Computed values

full matrix elements in PBEsol, on HSE06's bands gives monoclinic Rb$_2$ScInO$_4$ (P2/m) (carriers: electrons) an electron mobility from full matrix elements of 120 cm²/(V s).
DFT-r2SCAN predicts that hexagonal In$_3$BO$_3$ (P6$_3$/m) has an energy of formation of -1.5 eV/atom.
DFT-HSE06 gives Tl6O2Se (P31m) a computed band gap of 0.9 eV.
DFT-HSE06 predicts that Cs2LiVO4 (Cmc21) has a computed band gap of 5.6 eV. When it is measured, the band gap is 3.7 eV (orthorhombic Cmc21, powder, UV-vis-NIR diffuse reflectance).
DFT-r2SCAN gives PbTeO3 (P41) (temperature: 300) a share of the heat-carrying phonons' scattering that is by four-phonon collisions at 300 K by the Boltzmann equation in r2SCAN of 23 % and a free path beyond which half of the heat is carried at 300 K by the Boltzmann equation in r2SCAN of 6.6 nm.
PBEsol, from the Fermi surface predicts that monoclinic Ba$_2$Ge$_3$Te (P2$_1$/m) has a mean plasma frequency of 3.37 eV.
DFT-r2SCAN gives rhombohedral Li$_2$TlAs (R3m) a computed least direct gap of 0.62 eV.
r²SCAN+rVV10 predicts that AgHg2AsI2 (I-42d) has an energy of formation of -0.2 eV/atom.
DFT-HSE06 predicts that trigonal ordered SiI$_{0.5}$Br$_{0.5}$ (P3m1) has a computed band gap of 1.5 eV.
an independent-particle absorption spectrum (r²SCAN, shifted to HSE06's gap) predicts that monoclinic Sb$_2$O$_2$BrCl (Pm) (remark: by direct transitions alone, 0.14 eV above the indirect gap) has a photon energy at which absorption reaches 1 per μm of 3.12 eV.
DFT-r2SCAN predicts that Nb3Co2Rh4B6 (P1) (remark: the magnetic order is undecided) has a net moment of 0.0 μB/atom.
linear response in PBEsol gives tetragonal LaCoSiH (P4/nmm) an electron-phonon coupling λ of 0.39.